Computed values

Q: What does DFT (r2SCAN) give for orthorhombic SnSi2O6 (space group C222, orthorhombic)?
A: The ΔEf is -2.49 eV atom⁻¹.

Q: What does MS-PBEl give for monoclinic SrMgNiPdSi2 (space group P2/m, monoclinic)?
A: The mean density of states in a window of roughly ±0.4 eV centred on EF is 0.414 states/eV per atom.

Q: What does r2SCAN+rVV10 give for WTe2 (space group P-6m2) (-0.5% biaxial strain in the (0001) plane) (remark: doubtful)?
A: The orientationally averaged effective hole mass (harmonic average) is 0.597 m₀.

Task: estimate the rVV10 result for C12H12N2Te2 (space group P-1) (at 6 GPa).
Answer: volume per atom 9.1 Å3/atom
Experiment gives C12H12N2Te2 (P-1) at ambient pressure a volume of 11.63 Å³/atom (93 K, diffraction).

Q: What does DFT (r2SCAN) give for rhombohedral NaCu3Se2 (space group R-3m, rhombohedral)?
A: The volume per atom is 17.8 Å3/atom.

Q: What does DFT (r2SCAN) give for orthorhombic Ta3Nb (space group Cmcm, orthorhombic) (+3.38% shear strain between [001] and [100])?
A: The mean density of states in a window of roughly ±0.2 eV centred on EF is 1.258 states/eV per atom, the elastic strain energy is 4.477 meV atom⁻¹ and the shearing stress (τ) is 2.296 GPa.

Task: estimate the DFT (LDA) result for Ta4C3P (space group R-3m).
Answer: ΔEf -0.65 eV atom⁻¹

Q: What does hybrid DFT (HSE06) give for chalcopyrite cadmium tin diarsenide (-1% uniaxial strain along [100])?
A: The computed band gap Eg is 0.26 eV.
Measurements on unstrained CdSnAs2 (I-42d) find a band gap of 0.26 eV.

Task: estimate the hybrid DFT (HSE06) result for hexagonal Hf6SnBi2 (space group P-62m, hexagonal).
Answer: bulk elastic modulus 117 GPa

Task: estimate the RS-DDH result for orthorhombic Al5Sb3Se3 (space group Pmm2, orthorhombic) (+1.6% uniaxial strain along [010]).
Answer: computed minimum direct band gap 1.490 eV

Q: What does PET-OMat-S (machine-learned potential) give for tetragonal Ag4MoTe4 (space group I-42m, tetragonal)?
A: The ΔEf is 0.03 eV atom⁻¹.

Q: What does EAM (force field) give for rhombohedral FeNi6 (space group R-3m, rhombohedral)?
A: The elastic stiffness constant C44 is 64.82 GPa, the Poisson's ratio νH in the Hill approximation is 0.305, the polycrystalline longitudinal sound velocity is 5.529 km/s, the polycrystalline transverse sound velocity is 2.928 km/s and the Debye temperature from elastic wave velocities is 438.2 K.